According to B3LYP, ordered MgSe0.25Te0.75 [Cm] (+1.5% equibiaxial strain in (001)) has a theoretical band gap of 3.2 eV.

At the GW (G0W0 from PBE) level, Ga3PSb2 [Imm2] shows a theoretical band gap of 0.8 eV.

According to B3LYP, La2YLuO6 [P3m1] (-0.75% equibiaxial strain in (0001)) has a theoretical band gap of 6.1 eV.

At the HSE06@PBE level, ordered Zn0.5Cd0.5Te [P3m1] (-2.25% [11-20] uniaxial strain) shows a theoretical band gap of 1.3 eV.

At the DFT-PBEsol level, Hf2Zr2TiN5 [Immm] (-3% equibiaxial strain in (010)) shows a theoretical band gap of 0.0 eV.

According to DFT-PBE, pyrochlore Lu2Ti2O7 has a theoretical band gap of 2.6 eV.

At the DFT-PBE level, ordered Sc0.75Al0.25N [Pm-3m] shows a theoretical band gap of 0.4 eV.

At the DFT-PBE level, a nanosheet of W3S4Se2 (+3% uniaxial strain along the shortest lattice vector, other dimensions fixed) shows a theoretical band gap of 1.6 eV.

According to HSE06+D4, InCu7O4 [C2/m] (-0.5% [001] uniaxial strain) has a theoretical band gap of 1.3 eV.

At the PBE+D3 level, wurtzite ZnTe [P6_3mc] shows a theoretical band gap of 1.3 eV. Experimentally, ZnTe (P63mc) has a band gap of 2.3 eV (nanostructure, micro-photoluminescence of single nanowires at room temperature).

According to DFT-HSE06, SnI2 [C2/m] has a theoretical band gap of 2.3 eV. As measured, SnI2 (layered 2H-PbI2 type (1T) monolayer, P-3m1) has a band gap of 2.94 eV (monolayer, film, scanning tunnelling spectroscopy).

At the DFT-r2SCAN level, Sr2HfPbO6 [P4/mmm] (at 6 GPa) shows a theoretical band gap of 2.9 eV.

At the DFT-PBEsol level, WHf2SiO8 [P3m1] shows a theoretical band gap of 0.0 eV.

At the HSE06@PBE level, GaB3P4 [P-43m] shows a theoretical band gap of 1.1 eV.

According to DFT-r2SCAN, RuIn3 [P4_2/mnm] (+3% uniaxial deformation along [001], cell otherwise fixed) has a theoretical band gap of 0.5 eV.

At the DFT-PBEsol level, ZnSnO3 [R-3] (fixed ZnGeO3 cell) shows a theoretical band gap of 2.1 eV. In the lab, unstrained ZnSnO3 (R-3) shows a band gap of 3.7 eV (powder, optical absorption).